Simulation summary

According to r2SCAN+rVV10, Na$_{3}$Ge$_{2}$Cl$_{7}$ in P1, no. 1 has a formation energy of -1.5 eV/atom. At the GGA-PBEsol level, Hf2CN in R-3m shows a logarithmic average phonon frequency ω$_{log}$ of 33.4 meV, a λ$_{L}$ (clean limit) of 34 nm, a coherence length ξ of the defect-free superconductor of 1114 nm and a λ⟨ω²⟩ of 964 meV². According to r²SCAN, BiSc(BO3)2 in R-3 has a crystal density of 5.41 g/cc, a formation energy with respect to competing phases of -4 meV per atom and a cohesive energy of 6.21 eV/atom. At the r2SCAN, of the electrons alone level, RhAsS in P213 shows an index of refraction of 4.109 and an optical birefringence of 0.000. According to r2SCAN+rVV10, Na$_{5}$KH$_{5}$F in C2/m, no. 12 has a crystal density of 1.67 g/cc, a formation energy with respect to competing phases of 33 meV per atom and a cohesive energy of 2.31 eV/atom. According to r²SCAN, InHfRu$_{2}$ in Fm-3m, no. 225 has a formation energy of -0.5 eV/atom. According to HSE, ZnSb2O6 in P42/mnm has a calculated minimum direct band gap of 2.85 eV, a crystal density of 6.62 g/cc and a formation energy with respect to competing phases of -117 meV per atom. As measured, it has a band gap of 3.38 eV (tri-rutile, single crystal, optical absorption) and a density of 6.73 g/cm³ (ordoñezite, calculated from X-ray cell). According to r2SCAN+rVV10, CsI3Br3 in P1 has a cell volume per atom of 41 A^3/atom.